DFT results

Task: estimate the DFT-HSE06 result for AuLi2Cl (space group Fm-3m, no. 225).
Answer: mean atomic volume 18 A^3/atom

Q: What does HSEsol give for GaNi2Co (space group P4/mmm, no. 123)?
A: The mean atomic volume is 11 A^3/atom.

Q: What does SevenNet-l3i5+D3(BJ) (machine-learned potential) give for Mg2Cd3S5 (space group Imm2) (-1% biaxial strain in the (100) plane)?
A: The mean atomic volume is 24 A^3/atom.

Q: What does r²SCAN+SOC give for TiAuAgCs2S4 (space group C222, no. 21) (pressurized to 2 GPa)?
A: The mean atomic volume is 26 A^3/atom.

Q: What does PBEsol+D3 give for SnCaSeO6 (space group P312, no. 149)?
A: The mean atomic volume is 13 A^3/atom.

Task: estimate the DFT-PBEsol result for ordered In0.25Al0.75P0.5As0.5 (space group Cm, no. 8).
Answer: mean atomic volume 23 A^3/atom

Q: What does DFT-HSE06 give for MnP-type PtSi (ε_biax = +3% in the (100) plane)?
A: The mean atomic volume is 15 A^3/atom.
In the lab, unstrained PtSi (Pnma) shows a volume of 14.79 Å³/atom (diffraction).

Q: What does DFT-HSE06 give for CuSrGe (space group P63/mmc, no. 194)?
A: The mean atomic volume is 24 A^3/atom.

Task: estimate the rVV10 result for ZrTi2S5Se (space group P3m1, no. 156).
Answer: mean atomic volume 21 A^3/atom

Task: estimate the DFT-PBEsol result for Cu2NiSc3 (space group Cmmm, no. 65) (pressurized to 8 GPa).
Answer: mean atomic volume 15 A^3/atom

Task: estimate the DFT-PBEsol result for Al2Ga2N3Sb (space group Cmm2, no. 35).
Answer: mean atomic volume 14 A^3/atom

Task: estimate the MS-B86bl result for Al2GaN2As (space group P3m1).
Answer: mean atomic volume 14 A^3/atom

Q: What does DFT-PBEsol give for Zn2HgCd3Se6 (space group Cm, no. 8)?
A: The mean atomic volume is 26 A^3/atom.

Task: estimate the DFT-r2SCAN result for YLa3S8 (space group P1, no. 1).
Answer: mean atomic volume 26 A^3/atom

Task: estimate the Stillinger-Weber (force field) result for HgSe (space group P42/mnm, no. 136).
Answer: mean atomic volume 30 A^3/atom
Measurements on HgSe (F-43m) find a volume of 28.07 Å³/atom (diffraction).

Task: estimate the AM05 result for Sn2Pt2Rh (space group P-3m1, no. 164).
Answer: mean atomic volume 19 A^3/atom

Task: estimate the DFT-HSE06 result for In2ZnSe4 (space group P-42m, no. 111) (ε_biax = -2% in the (001) plane).
Answer: mean atomic volume 27 A^3/atom
Measurements on unstrained In2ZnSe4 (I-4) find a volume of 26.60 Å³/atom (diffraction).

Q: What does PET-OMAD-S (machine-learned potential) give for SnSi2 (space group Imma, no. 74)?
A: The mean atomic volume is 24 A^3/atom.

Q: What does DFT-PBEsol give for BiLi2RbBr3Cl3 (space group P1, no. 1)?
A: The mean atomic volume is 31 A^3/atom.

Task: estimate the vdW-DF result for CdSn4Te5 (space group I4).
Answer: mean atomic volume 36 A^3/atom

Task: estimate the PET-OMAD-S (machine-learned potential) result for Ga3InAsN3 (space group Pm, no. 6).
Answer: mean atomic volume 15 A^3/atom

Task: estimate the DFT-PBEsol result for LaLuN2 (space group R-3m, no. 166).
Answer: mean atomic volume 15 A^3/atom

Task: estimate the DFT-HSE06 result for SnGeN2 (space group P63/mmc).
Answer: mean atomic volume 13 A^3/atom

Q: What does mBEEF give for Zn4RhIrSi2 (space group P-6m2, no. 187)?
A: The mean atomic volume is 15 A^3/atom.